r²SCAN+rVV10 predicts that TiGe2O6 [No. 146] has a net magnetization of 0.00 μ_B/atom.
DFT-r2SCAN gives Zr3InH (zirconium indium hydride) [No. 221] a formation enthalpy of -0.43 eV atom⁻¹.
DFT-r2SCAN predicts that Y2Ge2NH [R3m] has a ρ_calc of 5.27 g/cc, an energy relative to competing phases of 47 meV per atom, a cohesive energy per atom of 4.87 eV atom⁻¹ and a DOS(E_F) of 0.02 per eV per atom.
DFT-r2SCAN predicts that Rb3NaGe4 (rubidium sodium germanide) [No. 63] has a net magnetization of 0.00 μ_B/atom.
DFT-r2SCAN gives InAlSe3 (indium aluminum selenide) [No. 160] a formation enthalpy of -0.83 eV atom⁻¹.
DFT-r2SCAN gives CaSn2 [R-3m] a ρ_calc of 4.98 g/cc, a cohesive energy per atom of 3.40 eV atom⁻¹ and a DOS(E_F) of 0.082 per eV per atom.
a learned potential, on a structure that the potential relaxed and DFT didn't gives BaIn4Te (barium indium telluride) [No. 65] a MLIP-relaxed volume (no DFT relaxation) of 31.62 A^3/atom, a MLIP formation energy (MLIP-relaxed structure, no DFT relaxation) of -0.638 eV atom⁻¹ and an energy relative to competing phases from a machine-learning potential, on a geometry optimized with the potential but not with DFT of 60 meV per atom.
DFT-r2SCAN gives BaSrZr2O6 (barium strontium zirconium oxide) [No. 26] a formation enthalpy of -3.58 eV atom⁻¹.
the Wannier-Mott model (on r²SCAN's masses and permittivity) predicts that BaIn2Te4 (barium indium telluride) [No. 97] has an a_exc (Wannier-Mott) of 17.0 angstrom and a Wannier-Mott exciton binding energy of 0.058 eV.
DFT-r2SCAN predicts that RuSeS [No. 198] has a ρ_calc of 7.21 g/cc, an energy relative to competing phases of 18 meV per atom and a cohesive energy per atom of 4.52 eV atom⁻¹.
DFT-r2SCAN predicts that Ba2NdGaO5 (barium neodymium gallium oxide) [No. 4] has a maximum electromechanical coupling coefficient k_t² of 3.2 %, a largest d_33 over all crystal orientations of 11.6 pC/N, a maximum longitudinal piezoelectric constant e_33 of 0.92 C/m², a maximum effective transverse piezoelectric coefficient e31,f of 1.42 C/m², a maximum piezoelectric voltage constant g_33 of 58.6 mV m/N and a largest ratio of the squared effective piezoelectric coefficient e31,f to the absolute permittivity of 7.1 GPa.
PBEsol, Reuss's bound at 300 K predicts that CsCl-type YTl [No. 221] has a PBEsol Reuss bulk modulus K_R at 300 K of 58.8 GPa.
DFT-r2SCAN gives Li3AgH [Pm-3m] a formation enthalpy of -0.20 eV atom⁻¹.
DFT-r2SCAN gives BaCa2H6 (barium calcium hydride) [No. 189] a highest hole effective mass in any crystal direction of 5.56 m_e, a hole density-of-states effective mass of 5.52 m_e, a splitting between the top two valence bands at the VBM of 0.17 eV, a smallest energy separation to the next band among states near the valence band maximum of 0.00 eV, a ratio of the larger to the smaller of the average electron and hole effective masses of 2.27 and a heavier-carrier mean m* of 2.06 m_e.
r²SCAN+rVV10 gives Sr8Cu3In4N5 (strontium copper indium nitride) [No. 71] a lowest plasma energy ħω_p over all polarisations of 0.51 eV, an integrated solar absorptance A_sol of an optically flat surface of 57 %, a quasi-static Q_LSPR (−ε_1/ε_2) at 1064 nm of 0.00, a reflectivity at 1064 nm of 32 %, a daylight transmittance at a film thickness of 10 nm of 32 % and a polarization contrast in reflectance at 1064 nm of 15 points.
DFT-r2SCAN predicts that YNiC (yttrium nickel carbide) [No. 131] has a volume per atom of 15.1 A^3/atom.
DFT-r2SCAN predicts that Ca13Mg8Te7O42 [Cm] has a static k value of 18.6.
DFT-r2SCAN predicts that Ca3In2P4 [Pnnm] has an optical permittivity ε_opt of 8.90, a frequency of the softest optical mode at the Brillouin-zone center of 44 1/cm, a highest optical phonon frequency for q → 0 including the nonanalytic term of 347 1/cm and an average frequency ω_avg of the polar lattice vibrations of 117 1/cm.
a learned potential, harmonic, on a structure that the potential relaxed and DFT didn't predicts that Ba5Zr5Ge2S19 [P21/m] has a lowest Γ-point optical phonon frequency from a machine-learned potential (negative if imaginary) of 25 1/cm, a maximum phonon frequency at Γ from a machine-learned interatomic potential (no NAC) of 455 1/cm, a minimum phonon frequency over cell-doubling q-points with a machine-learned interatomic potential (negative values denote imaginary frequencies) of 14 1/cm, a frequency of the most unstable phonon mode with a machine-learned interatomic potential (negative, or 0 if all modes are stable) of 0 1/cm, a maximum phonon frequency (machine-learning potential) of 460 1/cm and an average vibrational frequency calculated with a machine-learned force field of 188 1/cm.
r²SCAN+rVV10, from the optical spectrum predicts that BiTaSe2 (bismuth tantalum selenide) [No. 187] (wavelength: 633, thickness: 10) has an intraband plasma frequency of 5.03 eV.
r²SCAN, from the optical spectrum gives T2-molybdenum borosilicide an intraband plasma frequency of 4.79 eV.
r²SCAN+rVV10 gives K2Ge3O7 [No. 113] a ρ_calc of 3.69 g/cc, an energy relative to competing phases of 32 meV per atom and a cohesive energy per atom of 4.78 eV atom⁻¹.
PBEsol, quasi-harmonic to first order predicts that Zr2PN [No. 194] has an orientationally averaged linear TEC α at T = 300 K (GGA-PBEsol) of 6.5 ×10⁻⁶ K⁻¹, an average linear thermal expansion coefficient from 300 to 1000 K calculated with PBEsol of 7.5 ×10⁻⁶ K⁻¹ and a thermodynamic Gruneisen parameter γ_th from PBEsol at T = 300 K of 1.60.
DFT-HSE06 predicts that TbPO4 (terbium orthophosphate) [No. 141] (remark: 4f levels left out) has a calculated E_g^dir of 8.23 eV.
r²SCAN, of the electrons alone, at long wavelengths predicts that CsLiMoO4 [R3] has a refractive index anisotropy (Δn) of 0.007 and an optical refractive index of 1.610.
Boltzmann equation in r²SCAN gives KIrSe2 (potassium iridium selenide) [No. 166] (temperature: 300) a mean κ_lat at T = 300 K obtained by solving the phonon Boltzmann equation with r2SCAN force constants of 6.48 W m⁻¹ K⁻¹, a minimum over directions of the r2SCAN lattice thermal conductivity (LTC) at 300 K of 2.26 W m⁻¹ K⁻¹, a r2SCAN anisotropy ratio (max/min) of the lattice thermal conductivity κ_L at 300 K of 3.8, a mean phonon Γ/ω (r2SCAN, 300 K) of 1.0 % and a relative coherence contribution to the lattice thermal conductivity at 300 K (BTE, r2SCAN) of 1 %.
DFT-r2SCAN predicts that Ni3In2Sb [P-6m2] has a ρ_calc of 8.56 g/cc, a cohesive energy per atom of 3.79 eV atom⁻¹ and a DOS(E_F) of 0.36 per eV per atom.
DFT-PBEsol gives the Pt-Cu-In compound Pt2CuIn [No. 123] an intrinsic resistivity at 300 K of 7.4 μΩ cm.
DFT-PBEsol gives B1 lanthanum bismuthide an intrinsic resistivity at 300 K of 39.2 μΩ cm. Experimentally, LaBi (Fm-3m) has a resistivity of 49.5 μΩ cm (single crystal, 300 K, AC transport in a PPMS).
DFT-r2SCAN predicts that Y5Pt4 [Pnma] has a net magnetization of 0.00 μ_B/atom.
DFT-r2SCAN predicts that NaHgPO4 [No. 63] has a ρ_calc of 5.95 g/cc, an energy relative to competing phases of -29 meV per atom and a cohesive energy per atom of 4.22 eV atom⁻¹.
DFT-r2SCAN gives CoPdP [P4/nmm] a ρ_calc of 8.75 g/cc, an energy relative to competing phases of -60 meV per atom, a cohesive energy per atom of 4.62 eV atom⁻¹ and a DOS(E_F) of 0.23 per eV per atom.